First-principles data

[PBE0] perovskite KMgF3 in Pm-3m: shear modulus (isotropic average) = 47.6 GPa, Young's modulus of a randomly oriented polycrystal = 117 GPa, isotropic Poisson's ratio = 0.232, C11 = 136 GPa, C12 = 41.7 GPa, C13 = 41.7 GPa [measured: shear modulus = 48.75 GPa (cubic perovskite, 293 K, Hill average of single-crystal elastic constants, ultrasonic pulse), Poisson's ratio = 0.233 (perovskite, single crystal, 293 K, Hill average of single-crystal constants, ultrasonic pulse), C11 = 138.5 GPa (298 K, ultrasonic pulse superposition), C12 = 44.1 GPa (298 K, ultrasonic pulse superposition)]
[DD-r²SCANH with spin-orbit coupling] zircon (ZrSiO₄), at the r²SCAN equilibrium geometry: calculated band gap = 7.71 eV [measured: band gap = 6.5 eV (body-centred tetragonal, approximate)]
[HSEsol] B2 ZnCu: formation energy from the elements = -0.13 eV atom⁻¹ [measured: formation enthalpy = -23.9 kJ/mol]
[r²SCAN+rVV10] sellaite (magnesium fluoride): lattice constant a = 4.605 Å, c lattice constant = 3.039 Å [measured: a = 4.623, c = 3.052 Å (tetragonal, 298 K)]
[vdW-DF3-opt2] cubic IrCr₃ in Pm3̄n: V/N = 12.4 Å^3/atom [measured: volume = 12.71 Å³/atom (diffraction)]
[r²SCAN+D3] trigonal Se in P3221: ε_s = 11.2 [measured: static permittivity = 8.5 (trigonal)]
[HSEsol] V in Im-3m: spin moment at the V site = 0.55 μB
[DFT-r2SCAN] scheelite-type hafnium germanate: calculated band gap = 4.92 eV
[DFT-PBEsol] wurtzite beryllium oxide: high-frequency dielectric constant ε_∞ = 3.13 [measured: electronic permittivity = 2.95 (square of refractive index)]
[RPBE] hexagonal yttrium orthoaluminate in P6₃/mmc: calculated minimum direct energy gap = 3.88 eV
[PBE0] cubic Mn₄Be₃Si₃O₁₂S in P4̄3n (remark: in its own antiferromagnetic order): net spin moment = 0.00 μB/atom
[DFT-HSE06] Sr2Nb2O7 in Cmc21: calculated band gap = 4.24 eV [measured: band gap = 4.1 eV ((110) layered perovskite)]